compound & space group & case & measured & functional & remark & result \\
\hline
orthorhombic Cu$_{3}$GeO$_{4}$ & Pmn2$_{1}$, no. 31 & - & - & r²SCAN+rVV10 & - & D$_{calc}$ 6.00 g/cc; energy relative to the most stable decomposition products 133 meV per atom; atomization energy per atom 4.46 eV atom⁻¹; DOS at the Fermi level 0.44 per eV per atom \\
monoclinic In$_{3}$AsSe$_{3}$ & Cm, no. 8 & start: r²SCAN & - & GW (G₀W₀@r²SCAN) & - & calculated energy band gap 1.12 eV \\
orthorhombic CdHg$_{3}$Se$_{4}$ & Pmn2$_{1}$, no. 31 & - & - & QSGW & - & E$_{g}$^dir (QSGW) 0.45 eV \\
hexagonal AlFeMn(10-13) slab & P6$_{3}$/mmc, no. 194 & - & - & r2SCAN & perhaps lowered by a distortion & surface energy γ 1.94 J m⁻² \\
tetragonal Hg$_{5}$TeS$_{4}$ & I-4m2, no. 119 & - & - & r²SCAN+rVV10 & - & D$_{calc}$ 7.66 g/cc; energy relative to the most stable decomposition products 51 meV per atom; atomization energy per atom 2.03 eV atom⁻¹; DOS at the Fermi level 0.01 per eV per atom \\
monoclinic OsTa$_{11}$Si$_{24}$(111) slab & C2, no. 5 & - & - & r2SCAN & - & surface energy γ 1.96 J m⁻² \\
cubic Co$_{4}$Mn$_{3}$Ge & Im-3m, no. 229 & - & - & r2SCAN & - & maximum local magnetic moment 3.10 μ_B; volume magnetization μ$_{0M}$ 1.65 T; unsigned degree of spin polarisation at E$_{F}$ 93 %; energetic preference for ferromagnetism over the lowest-lying alternative ordering 80 meV per magnetic atom \\
Cs3CuS2 & R-3c & - & - & derived from HSE06, and from the study of doping limits (r²SCAN, against HSE06's band edges) & - & width of the Fermi-level window between the doping limits 2.42 eV \\
monoclinic CuHf$_{4}$Ge$_{4}$ & C2/m, no. 12 & - & - & r2SCAN & - & formation energy per atom -0.63 eV atom⁻¹ \\
BiSc3S6 & C2/c & - & - & HSE06 & - & calculated direct band gap 2.71 eV; calculated E$_{g}$ (with SOC) 2.46 eV \\
rhombohedral BiCaO$_{3}$ & R3, no. 146 & - & - & r2SCAN & - & clamped-ion permittivity ε$_{∞}$ computed with the r2SCAN functional 4.70 \\
Ba24Te15SO72 & P3m1 & - & - & HSE06 & - & calculated E$_{g}$ (with SOC) 3.91 eV \\
tetragonal MnCd$_{4}$Te$_{5}$ & I-4, no. 82 & - & MnCd4Te5 (alloy, F-43m): band gap 1.72 eV (UV-visible-NIR absorption edge) & HSE06 & - & calculated direct band gap 1.93 eV \\
tetragonal Sr$_{3}$SiO$_{5}$ (tristrontium silicate) & P4/ncc, no. 130 & - & - & an optimally tuned hybrid (PBE-based) & - & tuned short-range exact-exchange admixture 28.0 %; position variance ⟨r²⟩ − ⟨r⟩² of the tuning Wannier function 1.36 Å² \\
monoclinic InRbO & C2/m, no. 12 & - & - & r²SCAN+rVV10 & - & magnetization M 0.00 μB/atom \\
Tl2Cu2GeTe4 & Fmm2 & - & - & HSE06 & - & calculated energy band gap 0.64 eV \\